Simulation summary

With PBEsol, we obtain for MgHfAs2 (R-3m) a modulus of rigidity (G) of 46 GPa and a Young modulus of 116 GPa.

With r²SCANh, we obtain for BaLu2Hf4S12 (C2/m) a calculated E_gap of 2.6 eV.

Calculations on the (001) surface of V6WRu (I4/mmm) with r²SCAN yield a surface energy γ of 3.4 J/m².

Calculations on Zr2NbSi2 (P4/mbm) with r²SCAN yield an E_form of -0.9 eV atom⁻¹.

Calculations on beryllium monoxide (R3m) with HISS yield a calculated Eg (HISS) of 10.84 eV and a calculated HISS minimum direct gap minus fundamental gap of 0.00 eV. Experiment gives BeO (wurtzite, P63mc) a band gap of 10.6 eV.

Calculations on the (201) surface of MnFe6Si (Pm-3) with r²SCAN yield a surface energy γ of 2.1 J/m².

With r²SCAN, we obtain for Hf24Ti7OsO64 (Cm) (remark: the magnetic order is undecided) a largest local moment of 0.93 μ_B and a saturation magnetic polarisation Js of 0.02 T.

With r²SCAN+rVV10, we obtain for the (110) surface of KGaSe2 (I4/mcm) a VBM depth below vacuum of 3.4 eV.

With r²SCAN, we obtain for the (01-13) surface of Hf2C (P-3m1) a surface energy γ of 2.1 J/m².

Calculations on SrGa12O19 (P63/mmc) with a calculation of effective masses (r²SCAN on HSE06's structure, without spin-orbit coupling) yield an electron DOS mass of 0.28 m₀, a valence-band DOS effective mass of 3.20 m₀, a ⟨mh*⟩ of 2.96 m₀, a minimum interband spacing to the next-higher band over near-edge electron states of 0.30 eV, a m*e along the lightest axis of 0.28 m₀ and a largest principal value of the conduction-band effective mass tensor of 0.30 m₀.

Calculations on CsIn2SbTe2 (P-4m2) with r²SCAN+rVV10 yield a bulk modulus B of 28 GPa.

With HSE06, we obtain for half-Heusler lithium zinc phosphide a calculated smallest valence-to-conduction band separation at the same k-point of 2.65 eV.